First-principles data

[HSE06] ZnAlAsSe (space group R3m, no. 160): calculated least direct gap = 2.42 eV, calculated band gap with spin-orbit coupling = 2.31 eV
[r²SCAN] Ti3AlO (space group Cmcm): volume = 13.7 Å³/atom
[anisotropic Eliashberg theory in r²SCAN] Y2CuAl3 (space group R-3m, no. 166), spin-orbit: if heavy: superconducting temperature by anisotropic Eliashberg theory in r2SCAN, with any correction for spin-orbit coupling = 0.2 K
[r²SCAN] Tl2PbZrS4 (space group C2/c, no. 15): volume = 26.0 Å³/atom [expt.: volume = 25.31 Å³/atom (296 K, diffraction)]
[r²SCAN] NiRuF6 (space group R-3, no. 148): magnetic moment = 0.00 μB/atom
[ensemble Monte Carlo (on r²SCAN's valleys corrected by HSE06, with an input set by hand)] CaIn2P2 (space group P63/mmc), bands: hse06, direction: fastest, kelvin: 300, field: 100, length: 50, height: 0.8 (remark: with an input chosen by hand): maximum drift velocity of electrons = 1.39 10⁷ cm/s, field at which electrons reach 90% of their maximum velocity = 43 kV/cm, fall of the electrons' velocity between the field of its maximum and twice that field = 20 %, drift velocity of electrons at 100 kV/cm = 1.25 10⁷ cm/s, mean energy of electrons at 100 kV/cm = 0.344 eV, mean velocity of electrons over their first 50 nm at 100 kV/cm = 1.79 10⁷ cm/s
[HSE06] aragonite CaCO3 (space group Pnma): volume = 11.4 Å³/atom [expt.: volume = 11.35 Å³/atom (diffraction)]
[r²SCAN+rVV10] Ca2NbN2 (space group P-3m1, no. 164): magnetic moment = 0.00 μB/atom
[Meep, on r²SCAN] Cu2HfIn (space group Fm-3m, no. 225): wire-grid extinction ratio at 365 nm = 32.4 dB, wire-grid transmittance at 365 nm = 64 %
[r²SCAN] YSc2Pd3 (space group P4/mmm, no. 123): phonon-limited resistivity at 300 K along the best direction in r2SCAN, with any correction for spin-orbit coupling = 12.35 μΩ cm
[PBEsol] mercuric telluride (space group F-43m, no. 216), (210) surface: surface energy = 0.27 J/m2
[HSE06, with r²SCAN's spin-orbit correction] double perovskite Sr2MgUO6: calculated band gap in the photodiode = 3.74 eV